First-principles data

1. Nb₁₀FeCo in #139: PET-OMat-S (machine-learned potential) modulus of rigidity (Hill average) 25.84 GPa, Young's modulus (Voigt–Reuss–Hill average) 73.97 GPa, maximum zone-centre vibrational frequency of the computational cell 235.3 cm-1, mixing enthalpy with respect to P4/mmm Nb₅Fe and P4/mmm Nb₅Co 3.357 meV atom⁻¹, ν_H 0.431, isotropic aggregate V_P 5.030 km/s
2. Ni2NbPO7 in Cm: hybrid DFT (HSE06) (remark: not the ground state) formation energy -2.16 eV/atom
3. Ti₃Ni in #123, with the lattice vectors of Zr₃Ni: DFT (PBEsol) D(E) averaged from about 0.2 eV below to about 0.2 eV above E_F 1.690 states/eV per atom, average Fermi velocity 1.685 10⁵ m/s, orientationally averaged unscreened plasma frequency 2.849 eV, Drude plasma frequency for light polarized in the basal plane 2.966 eV, ω_p ∥ c 2.602 eV, direction-averaged ρλ 12.52 10⁻¹⁶ Ω m²
4. YNi₄Al in #65: hybrid DFT (HSE06) D(E) averaged from about 0.2 eV below to about 0.2 eV above E_F 0.332 states/eV per atom
5. InAl₃P₂As₂ in #38, +2.4% strain applied along the [100] axis: PET-OMat-S (machine-learned potential) V/N 23.7 Å^3/atom
6. SrAl₂C₂ in #164: LDA (VWN)+SOC hole conductivity effective mass (directional harmonic mean) 0.462 mₑ
7. Ti₂AgAl₃ in #65, (010) in-plane biaxial strain of +0.75%: DFT (PBEsol) (remark: without LO-TO splitting) top zone-centre optical mode 330 cm-1
8. 1T-niobium ditelluride: BEEF-vdW V/N 28.3 Å^3/atom; vs experimental value: NbTe2 (C2/m): volume 26.20 Å³/atom (diffraction)
9. Nb₄Al₃ in #191: DFT (LDA) D(E) averaged from about 0.2 eV below to about 0.2 eV above E_F 0.931 states/eV per atom
10. Sr₂PdAg in #123: PET-OMAD-S (machine-learned potential) B_0 39 GPa
11. FeCo2Ga in Fm-3m, +1.5% uniaxial strain along [111], other dimensions held: DFT (PBEsol) (remark: without LO-TO splitting) top zone-centre optical mode 262 cm-1
12. rocksalt sodium hydride: DFT (PBEsol) B_0 24 GPa; vs experimental value: bulk modulus 19.4 GPa (powder, high-pressure X-ray diffraction)